First-principles data

monoclinic ScInGa2N4 in C2/m by revPBE0 → calculated widest gap near the Fermi level 3.394 eV, calculated gap between filled and empty levels 3.394 eV
La2W2O9 in P-1, P substituting for O (site 7 of 9), 1 in 18 by N12-SX → calculated widest gap near the Fermi level 2.163 eV, calculated gap between filled and empty levels 2.163 eV, net spin moment of the cell 1 μB, largest spin moment on one atom 0.354 μB
tetragonal CsRbMg2Sb2 in P4mm, magnesium-site silver, substituted fraction x = 1/16 by r2SCAN → calculated widest gap near the Fermi level 1.300 eV, calculated gap between filled and empty levels 0.000 eV
cubic SnO2 in Pa-3, tin-site magnesium, substituted fraction x = 1/16 by DD-RSH-CAM (remark: doubtful: the run may have ended in a false, metastable or unconverged electronic or spin state) → calculated widest gap near the Fermi level 1.599 eV, calculated gap between filled and empty levels 0.000 eV, largest spin moment on one atom 0.329 μB; vs measured: undoped SnO2 (tetragonal, P42/mnm): band gap = 3.6 eV
ZnTa2SO5 in Pm, far pair by LDA → calculated widest gap near the Fermi level 1.989 eV, calculated gap between filled and empty levels 1.989 eV
monoclinic Sr2TiPbO6 in P21/c by AM05 → calculated widest gap near the Fermi level 1.802 eV, calculated gap between filled and empty levels 1.802 eV
anatase TiO2 by DD-PBE0 → calculated widest gap near the Fermi level 3.592 eV, calculated gap between filled and empty levels 3.592 eV; vs measured: band gap = 3.14 eV (anatase, powder, single-beam photoacoustic spectroscopy)
monoclinic Cs4HClBr2 in P2/m, bromine-site iodine (site 2 of 2), substituted fraction x = 1/8 by PBEsol+D3(BJ) → calculated widest gap near the Fermi level 3.114 eV, calculated gap between filled and empty levels 3.114 eV
trigonal MgBe2N2 in P-3m1 by HISS → calculated widest gap near the Fermi level 6.203 eV, calculated gap between filled and empty levels 6.203 eV
MgZn2WO6 in R3, neutral Mg vacancy, 40-atom cell by HSE06 → calculated widest gap near the Fermi level 3.359 eV, calculated gap between filled and empty levels 0.746 eV, net spin moment of the cell 2 μB, largest spin moment on one atom 0.379 μB
Ag2CuAsSe4 in I-4, Sn substituting for As, 1 in 5 by HSE06 → calculated widest gap near the Fermi level 0.531 eV, calculated gap between filled and empty levels 0.000 eV
zincblende AlP, phosphorus-site antimony, substituted fraction x = 1/27 by r2SCAN → calculated widest gap near the Fermi level 1.726 eV, calculated gap between filled and empty levels 1.726 eV; vs measured: undoped AlP (F-43m): band gap = 2.45 eV (300 K, indirect)
orthorhombic Cd6SSe2Te3 in C222, neutral selenium monovacancy, supercell of 24 atoms by PBE0-1/3 → calculated widest gap near the Fermi level 2.606 eV, calculated gap between filled and empty levels 2.606 eV
purpurite (MnPO4) by PBE0 (remark: not the ground state; doubtful) → calculated widest gap near the Fermi level 2.842 eV
GdAlO3 perovskite in Pnma, aluminum-site cadmium, 25% Cd-doped by HSE06 → calculated widest gap near the Fermi level 5.495 eV, calculated gap between filled and empty levels 0.550 eV, net spin moment of the cell 29 μB, largest spin moment on one atom 6.925 μB; vs measured: undoped GdAlO3 (Pnma): optical gap = 7.08 eV (host exciton energy)
SiS2, Ga substituting for Si in a sheet, 6.25% Ga by r2SCAN → calculated widest gap near the Fermi level 1.587 eV, calculated gap between filled and empty levels 0.000 eV